Computed values

At the HSE06 level, triclinic BGe7HfIn7O28 (#1) shows a computed band gap of 3.54 eV.
At the r2SCAN0 level, SrCaO2 (P4/mmm) shows a computed band gap of 6.02 eV.
According to HSE06, monoclinic As8B48Ni (#8) has a computed band gap of 2.15 eV.
At the GW (G0W0@r2SCAN) level, rhombohedral Er2SrTe4 (#166) (start: r²SCAN) (remark: 4f levels left out) shows a computed band gap of 2.15 eV.
At the r2SCANh level, orthorhombic Hf2Pb2S7Sr (#36) shows a computed band gap of 2.08 eV.
At the HSE06 level, hexagonal CaTe (#194) shows a computed band gap of 2.36 eV. Experiment gives CaTe (Fm-3m) an optical gap of 4.1 eV.
At the r2SCAN level, cubic LuPtSn (#216) shows a computed band gap of 0.00 eV.
At the HSE06 level, trigonal F48Mn16Sr7Zn (#162) shows a computed band gap of 4.78 eV.